Calculated properties

## LaAsO4 [I41/amd], -3% biaxial strain in the (001) plane
HSE06+BSE results
remark: doubtful
binding energy Eb of the lowest-energy direct exciton: 0.836 eV
refractive index at 589 nm including excitonic effects: 1.914

## Cu3SrSi4O12 [Im-3]
MACE-MPA-0 (machine-learned potential) results
formation enthalpy: -2.0 eV per atom

## Ni2PdPtFe6 [P4mm], -4.5% biaxial strain in the (001) plane
TM results
magnetic moment: 1.8 Bohr magnetons per atom

## BiCuO2 [P21/m]
PBE0 results
remark: doubtful: the step to a band edge, which was taken from another method's bands, may not hold here
computed band-gap energy: 2.5 eV

## AgCsSe [Cmcm]
HLE17 results
computed band-gap energy: 2.7 eV

## ReCrV8 [C2/m]
DFT-HSE06 results
remark: doubtful: it relaxed to a cell whose proportions differ from the given one's by over 8%
D(E) averaged from about 0.2 eV below to about 0.2 eV above EF: 0.806 states/eV per atom

## NbTaO5 [Pm], +0.8% biaxial strain in the (001) plane
TPSS results
computed lowest direct band-gap energy E_dir: 2.383 eV

## anatase-type SnO2 [I41/amd], on the lattice of ZrO2
DFT-PBEsol results
mean nearest-neighbour (NN) spacing: 2.073 angstrom
average distance from the Sn site to its 6 nearest neighbors: 2.089 angstrom

## D019 Fe3Ge [P63/mmc], -1.2% uniaxial strain along [0001]
PET-OMat-S (machine-learned potential) results
atomic volume: 12 Å³ per atom
observed: unstrained Fe3Ge (P63/mmc): volume = 12.21 Å³/atom (diffraction)

## Sn2InAu4Sb [I4/mmm]
DFT-r2SCAN results
a-axis lattice constant: 5.696 angstrom
c: 11.35 angstrom
density: 11.38 g/cm³
mean nearest-neighbour (NN) spacing: 2.820 angstrom

## Sc2O3 [R-3c]
Hartree-Fock results
computed lowest direct band-gap energy E_dir: 15.42 eV
observed: Sc2O3 (Ia-3): band gap = 5.7 eV

## Ta2FeBa3O9 [P-3m1]
DFT-PBEsol results
D(E) averaged from about 0.4 eV below to about 0.4 eV above EF: 0.198 states/eV per atom
spin polarisation in the vicinity of the Fermi level: -99.96 %
Hill shear modulus: 78.66 GPa
VRH-averaged elastic modulus E: 202.0 GPa
c11: 268.2 GPa
c12: 103.3 GPa

## alpha-Li3Sb, +2.4% biaxial strain in the (0001) plane
PET-MAD-S 1.6 (machine-learned potential) results
atomic volume: 21 Å³ per atom
observed: unstrained Li3Sb (P63/mmc): volume = 19.88 Å³/atom (diffraction)

## InCoSrO6 [P-31c]
DFT-r2SCAN results
remark: doubtful: two programs disagree under PBEsol
magnetic moment: 0.4 Bohr magnetons per atom

## Al4CdSb4Te [R3m]
r2SCANh results
computed band-gap energy: 2.0 eV

## B2 RuV, at 16 GPa
HISS results
atomic volume: 12 Å³ per atom
observed: RuV (Pm-3m) at ambient pressure: volume = 13.50 Å³/atom (diffraction)

## In2Cd2AuRu [P4/mmm]
DFT-PBEsol results
Hill shear modulus: 20.38 GPa
VRH-averaged elastic modulus E: 56.69 GPa
c11: 118.7 GPa
c12: 69.89 GPa
c13: 73.52 GPa
c33: 106.5 GPa

## Sn5Ge10Pb [P3m1], -2% biaxial strain in the (0001) plane
DFT-PBEsol results
remark: doubtful
strain energy Es: 8.866 meV per atom

## Au6NiCoMn [Cm]
DFT-PBEsol results
D(E) averaged from about 0.2 eV below to about 0.2 eV above EF: 0.829 states/eV per atom
spin polarisation in the vicinity of the Fermi level: -58.77 %
maximum atom-resolved spin moment: 3.896 μB

## TiHfPb2O6 [Fm-3m]
AM05 results
CBM effective mass: 0.78 m_0

## Al2Cd2SiGeO8F2 [C2], -0.8% uniaxial strain along [010]
DFT-HSE06 results
distance from Al to its farthest first-shell neighbor: 1.902 angstrom
mean strain normal to the load axis: 0.284 %

## In5As2Sb3 [Immm], on the lattice of In5P2Sb3
DFT-PBEsol results
computed band-gap energy: 0.0 eV
observed: unstrained InAs0.4Sb0.6 (alloy, F-43m): optical gap = 0.1 eV (298 K, approximate composition of gap minimum; may be raised by Moss-Burstein shift, optical absorption)

## LuLiS2 [R-3m], -3% biaxial strain in the (0001) plane
PET-OMat-S (machine-learned potential) results
atomic volume: 19 Å³ per atom

## Ga4CuIrBa2 [Amm2], on the lattice of Ba2IrCuAl4
DFT-r2SCAN results
D(E) averaged from about 0.2 eV below to about 0.2 eV above EF: 0.521 states/eV per atom